DFT results

In₃AlSb₂As₂ (C2), 0.5 GPa by r2SCAN meta-GGA -> volume 30 Å^3/atom
Ba₃V₂O₈ (R-3m) by r2SCAN meta-GGA -> volume 16 Å^3/atom; vs measured: volume 15.88 Å³/atom (diffraction)
LiZnP (P4/nmm) by r2SCAN0 -> calculated VBM–CBM gap 2.6 eV; vs measured: LiZnP (F-43m): band gap 2.04 eV (optical measurement at room temperature)
Mg₂Ge (P4/nmm) by DFT (PBEsol) -> N(E) within ~0.2 eV of EF 0.286 states/eV per atom, polarization-averaged intraband plasma energy 4.486 eV, Drude plasma frequency for light polarized in the basal plane 5.024 eV, Drude ħω_p (c-axis component) 3.144 eV, (ρλ)_avg over directions 18.73 10⁻¹⁶ Ω m², ρ0λ within the basal plane 15.23 10⁻¹⁶ Ω m²